First-principles data

* NbPtCu4 (F-43m, no. 216): HSE06 calculated E_gap 0.0 eV
* MgLa3O (Pm-3m, no. 221), under uniaxial strain of +2% in the [001] direction, other dimensions fixed: r2SCAN calculated E_gap 0.0 eV
* TiGa7 (Fm-3m, no. 225), -0.5% (001) biaxial strain: HSE06 calculated E_gap 0.0 eV
* Cd2ZnSSe2 (Cmc21, no. 36), +1.2% [100] uniaxial strain: r2SCAN50 calculated E_gap 4.5 eV
* BaRu2Ga5 (Immm), -0.5% biaxial strain in the (001) plane: PBEsol calculated E_gap 0.0 eV
* CaSiP2O8 (C2/c, no. 15), -1.2% [001] uniaxial strain: HSE06 calculated E_gap 7.8 eV
* ScTe (P63/mmc, no. 194): mTASK calculated E_gap 0.0 eV
* inverse perovskite LiSrH3: SCAN calculated E_gap 2.4 eV
* Sc3BP4 (R3m, no. 160), cell parameters taken from Al3BP4: PBEsol calculated E_gap 0.7 eV
* Sc2Bi2Sb2Te9 (Cm): HSE06+D3(BJ) calculated E_gap 1.0 eV
* A15 Nb3Pt (Pm-3n, no. 223), -3% (110) biaxial strain: HSE12s calculated E_gap 0.0 eV; vs measured: unstrained Nb3Pt (A15, Pm-3n): band gap 0 eV (a metal, no gap)
* C2H6Zn (P21/c), at 0.5 GPa: DD-RSH-CAM calculated E_gap 7.1 eV
* MoNi4 (I4/m), -0.75% uniaxial strain along [110]: r2SCAN calculated E_gap 0.0 eV; vs measured: unstrained MoNi4 (I4/m): band gap 0 eV (metallic, no gap)
* rock-salt YN, -1.5% (111) biaxial strain: revTPSS (remark: doubtful: the gap is so narrow that the bands may be crossed or inverted) calculated E_gap 0.1 eV; vs measured: unstrained YN (Fm-3m): band gap 1.5 eV
* Nb7Ir (R-3m, no. 166): LDA calculated E_gap 0.0 eV
* C6H4N2O4 (P21/c, no. 14), at p = 1.5 GPa: HSE06+D3 calculated E_gap 3.4 eV
* Ga4BAs4Sb (R3m): v2-sregTM calculated E_gap 0.0 eV
* MgPb3Sn2S6 (P3m1), on the lattice of MgPb3Sn2Se6: r2SCAN (remark: doubtful: two programs disagree under PBEsol) calculated E_gap 1.1 eV
* PtSbSe (P213, no. 198): PBEsol calculated E_gap 0.0 eV
* ordered CrS1.5Se0.5 (P3m1, no. 156), -0.5% (0001) biaxial strain: HSE12 calculated E_gap 0.9 eV
* NaIn3As2Se2 (P-4m2, no. 115): PBEsol+D3(BJ) calculated E_gap 0.2 eV
* CoCu2Al4 (C2/m, no. 12), +2% (001) biaxial strain: HISS calculated E_gap 0.0 eV
* W3Ir2Ni (P4/mmm, no. 123): HSE03 calculated E_gap 0.0 eV
* Ti2GeAs3 (P-4m2, no. 115): r2SCAN+rVV10 calculated E_gap 0.0 eV